Calculated properties

Q: What does DFT-r2SCAN give for Th2Cd (I4/mcm, tetragonal)?
A: The mean atomic volume is 29.8 Å3/atom.

Task: estimate the DFT-HSE06 result for InGa5As2PSb3 (Cm) (remark: doubtful: it includes the strain energy of another functional's geometry).
Answer: formation energy referenced to the Cm phases of InGa5As3Sb3 and InGa5P3Sb3 3.745 meV/atom

Task: estimate the DFT-PBEsol result for GaBP2 (P3m1).
Answer: elastic stiffness constant C33 310.4 GPa, elastic stiffness constant C44 66.28 GPa, Poisson's ratio (Voigt–Reuss–Hill average) 0.206, empirically predicted hardness HV 12.33 GPa, polycrystalline longitudinal elastic wave velocity vl 7.616 km s⁻¹ and transverse elastic wave velocity in the polycrystal 4.636 km s⁻¹

Q: What does r2SCAN+rVV10 give for a sheet of SnPtS2Se2 (Pm) (1 layer) (remark: doubtful)?
A: The ionization energy is 5.71 eV.

Q: What does HSE06@PBE give for the (110) surface plane of zinc-blende AlSb (thickness t = 8.8 Å)?
A: The conduction band minimum below the vacuum level is 3.85 eV.
In the lab, it shows an electron affinity of 3.65 eV (single crystal, (110) face, photoelectric threshold minus gap).

Q: What does DFT-PBE give for the neutral point defect V(Ga) in zinc-blende GaP (32-atom supercell)?
A: The mean outward displacement of first-shell atoms from the defect site is -0.099 Å and the greatest distance moved by any host atom is 0.099 Å.

Q: What does DFT-PBEsol give for the (110) surface plane of TiVN2 (P4/mmm, tetragonal) (thickness t = 10.3 Å)?
A: The electron work function is 3.46 eV.

Q: What does DFT (LDA) give for the neutral point defect V(O) (next to 2 Nb, 4 O and 2 Y) in YNbO4 (P21, monoclinic) (24-atom supercell)?
A: The mean outward displacement of first-shell atoms from the defect site is -0.053 Å and the greatest distance moved by any host atom is 0.202 Å.

Q: What does DFT-PBEsol give for the (010) surface plane of HfZr5N6 (C2/m, monoclinic) (thickness t = 9.6 Å)?
A: The electron work function is 2.75 eV.

Task: estimate the rev-vdW-DF2 result for MoReS4 (Pmma, orthorhombic).
Answer: density of states N(E) averaged over approximately EF ± 0.4 eV 0.425 states/eV per atom

Q: What does PBE+D3(BJ) give for GaTe (P-3m1)?
A: The density of states N(E) averaged over approximately EF ± 0.4 eV is 0.310 states/eV per atom.

Q: What does DFT-PBEsol give for B2AsSb (P3m1, trigonal)?
A: The mean atomic volume is 15.7 Å3/atom.

Task: estimate the DFT-r2SCAN result for the (10-10) surface of MoN (P63/mmc) (7.4 Å film).
Answer: density of states N(E) averaged over approximately EF ± 0.2 eV 0.558 states/eV per atom

Task: estimate the revPBE result for the point defect Ag(Ca) (4-fold site) in orthorhombic Ca2Sn (1/16 substitution).
Answer: substitutional energy 0.85 eV

Q: What does DFT (LDA) give for Ti4Nb3Al9 (P4/mmm)?
A: The density of states N(E) averaged over approximately EF ± 0.4 eV is 0.654 states/eV per atom.

Q: What does vdW-DF give for the (0001) surface plane of beta-Si3N4 (thickness t = 4.4 Å)?
A: The ionization energy is 5.89 eV.

Q: What does PBE+D3(BJ) give for a neutral O interstitial in NbWS2Se2 (P-6m2) (24-atom cell) (remark: doubtful)?
A: The density of states N(E) averaged over approximately EF ± 0.4 eV is 0.468 states/eV per atom.

Q: What does WC give for the neutral point defect N(Ge) in ordered Ge1.5Si1.5N4 (P-6, hexagonal) (28-atom supercell)?
A: The theoretical largest energy gap near the Fermi level is 0.247 eV and the theoretical energy separation between the highest filled and lowest empty states is 0.247 eV.

Q: What does DFT-r2SCAN give for the neutral point defect W(Mo) in ordered W0.875Mo0.125 (P-4m2, tetragonal) (32-atom supercell, Mo-rich conditions)?
A: The formation energy is -0.10 eV.

Task: estimate the rigid-ion Morse (force field) result for 2H-CuScO2 (P63/mmc, hexagonal).
Answer: mean atomic volume 12.7 Å3/atom
In experiments on it, the volume is 12.77 Å³/atom (100 K, diffraction).

Q: What does DFT-PBE give for GaAl (R-3m)?
A: The unit-cell parameter a is 2.914 Å and the length of lattice vector c is 14.39 Å.

Q: What does DFT-PBE give for Heusler LiAg2In (Fm-3m)?
A: The density of states N(E) averaged over approximately EF ± 0.4 eV is 0.287 states/eV per atom.

Task: estimate the DFT-PBEsol result for Na2AgAl3O6 (C2/m, monoclinic) (remark: doubtful: the cell and its end members may not have kept one structure).
Answer: formation energy referenced to the R-3m phases of NaAlO2 and AgAlO2 30.02 meV/atom

Q: What does DFT-PBEsol give for the point defect N(C) (site 3 of 5) in TaSi4C5 (P3m1, trigonal) (1/20 substitution)?
A: The substitutional energy is -1.86 eV.